HSE06 gives tetragonal Ti5Ta4Co (space group P4/mmm, tetragonal) a theoretical energy band gap of 0.00 eV.
PBE0-1/3 predicts that monoclinic Ag2HgSiSTe3 (space group Cm, monoclinic) has a theoretical energy band gap of 2.25 eV.
r²SCAN gives tetragonal HfZrV2O8 (space group P422, tetragonal) a theoretical energy band gap of 0.19 eV.
HSE06 gives cubic Cs2LiScCl6 (space group Fm-3m, cubic) a theoretical energy band gap of 5.40 eV.
HSE06+D3(BJ) predicts that trigonal YGaI (space group P-3m1, trigonal) has a theoretical energy band gap of 0.00 eV.
r²SCAN gives B-type yttrium oxide (at 10 GPa) a theoretical energy band gap of 4.72 eV. In experiments on Y2O3 (Ia-3) at ambient pressure, the band gap is 5.6 eV (approximate).
MN12-SX predicts that orthorhombic benzene (C6H6) (space group Pbca, orthorhombic) ((010) biaxial strain, ε = +2.25%) has a theoretical energy band gap of 5.22 eV. Measurements on unstrained C6H6 (Pbca) find a band gap of 8.0 eV (upper end of the quoted range of measured gaps).
HSE06+D3 predicts that monoclinic C7H5BrO2 (space group P21, monoclinic) has a theoretical energy band gap of 3.27 eV.
HSE03 gives hexagonal SiGe (space group P-6m2, hexagonal) a theoretical energy band gap of 0.78 eV. When Si0.5Ge0.5 (alloy, amorphous) is measured, the optical gap is 1.43 eV (film, hydrogenated a-Si,Ge:H, about 50 at.% Ge, magnetron sputtered, Tauc plot).
TPSS predicts that alpha-TiCl3 (space group R-3) (on the lattice of VCl3) has a theoretical energy band gap of 0.00 eV.
SCAN+rVV10 predicts that tetragonal CdZn4O5 (space group I4/mmm, tetragonal) ((001) biaxial strain, ε = -1%) has a theoretical energy band gap of 0.22 eV.
HSE06 gives tetragonal RbKH2I4 (space group I422, tetragonal) (ordered, space group I422, 100% unlike pairs) a theoretical energy band gap of 4.68 eV.